Calculated properties

InGaAs2 [P3m1], -1.5% (11-20) biaxial strain / DFT-PBE / unit cell dimension a 4.175 Å / c-axis length 13.70 Å / mass density 5.304 g/cm³ / mean nearest-neighbour distance 2.536 Å / shortest center-to-vertex distance in the As coordination polyhedron 2.480 Å / longest As bond length in the first coordination shell 2.648 Å
LuGaO3 [P3m1], -1.2% (0001) biaxial strain / DFT-PBEsol / lowest q = 0 optical phonon frequency ν_opt (minus sign if imaginary) 87.62 cm^-1 / orientationally averaged electronic relative permittivity εr,∞ 4.508 / static refractive index n(0) averaged over directions 2.123
Ca2CdSnS4 [P4/mmm] / DFT-PBE / formation energy -1.29 eV per atom
Cd2SeTe [P3m1], +1.6% (0001) biaxial strain / DFT-HSE06 / computed band gap 1.17 eV
PdNi [R-3m], -1% uniaxial deformation along [11-20] / WC / electronic DOS in a window of about ±0.2 eV centered on the Fermi energy 1.673 states/eV per atom / mean Fermi speed 2.762 10⁵ m/s / spin polarization near the Fermi level -79.24 % / maximum local spin moment 0.810 μ_B
NbMoN2 [P-3m1], -3% uniaxial deformation along [0001] / DFT-r2SCAN / unit cell dimension a 2.914 Å / c-axis length 5.580 Å / mass density 8.776 g/cm³ / mean nearest-neighbour distance 2.179 Å / shortest center-to-vertex distance in the Nb coordination polyhedron 2.200 Å / longest Nb bond length in the first coordination shell 2.200 Å
Al6N5P [P3m1] / PET-MAD-S 1.6 (machine-learned potential) / arithmetic mean of the Voigt and Reuss shear moduli 90.89 GPa / isotropic Young's modulus in the Voigt–Reuss–Hill (VRH) scheme 230.0 GPa / elastic stiffness c11 274.9 GPa / elastic stiffness c12 103.6 GPa / elastic stiffness c13 97.26 GPa / elastic stiffness c33 328.1 GPa
Hf2ZrO6 [P-3m1] / DFT-r2SCAN / hole conductivity effective mass (directional harmonic mean) 0.711 m0
Pt3Cu4Al5 [Cmm2], on the lattice of Co3Cu4Al5 / DFT-PBEsol / mean nearest-neighbour distance 2.398 Å / average distance from the Pt site to its first coordination shell 2.475 Å
K5LiSe3 [P-62m], at 1 GPa / DFT-PBE / computed band gap 1.45 eV
ZrS2 (zirconium disulphide), freestanding sheet / DFT-HSE06 / VBM depth below vacuum 6.96 eV
Ag2CuIn [P3m1], pressure: 2.5 GPa / PBEsol+D3(BJ) (remark: doubtful: the k-mesh, or the interpolation on it, may be too coarse) / electronic DOS in a window of about ±0.2 eV centered on the Fermi energy 0.252 states/eV per atom / mean Fermi speed 10.48 10⁵ m/s
Co3Ni4Cu [P3m1], -2% (10-10) biaxial strain / DFT-PBEsol / electronic DOS in a window of about ±0.2 eV centered on the Fermi energy 1.112 states/eV per atom / spin polarization near the Fermi level -70.98 % / maximum local spin moment 1.660 μ_B / strain energy per atom 11.14 meV per atom / average in-plane stress (tensile positive) -8.628 GPa
HfWC2 [P4/mmm] / PET-MAD-S 1.6 (machine-learned potential) / arithmetic mean of the Voigt and Reuss shear moduli 151.8 GPa / isotropic Young's modulus in the Voigt–Reuss–Hill (VRH) scheme 388.8 GPa / elastic stiffness c11 477.8 GPa / elastic stiffness c12 275.6 GPa / elastic stiffness c13 123.5 GPa / elastic stiffness c33 656.8 GPa
NbN [Fm-3m] / DFT-r2SCAN / electronic DOS in a window of about ±0.4 eV centered on the Fermi energy 0.453 states/eV per atom / arithmetic mean of the Voigt and Reuss shear moduli 132.0 GPa / isotropic Young's modulus in the Voigt–Reuss–Hill (VRH) scheme 348.8 GPa / elastic stiffness c11 492.6 GPa / elastic stiffness c12 320.5 GPa / elastic stiffness c13 159.6 GPa; vs measured: shear modulus 165 GPa (Voigt average of elastic constants measured by neutron scattering), Young's modulus 360 GPa (cubic, 298 K), C11 608 GPa (295 K, neutron scattering), C12 134 GPa (295 K, neutron scattering)
InGaN2 [P3m1] / DFT (LDA) / arithmetic mean of the Voigt and Reuss shear moduli 73.97 GPa / isotropic Young's modulus in the Voigt–Reuss–Hill (VRH) scheme 193.3 GPa / elastic stiffness c11 266.4 GPa / elastic stiffness c12 115.1 GPa / elastic stiffness c13 102.5 GPa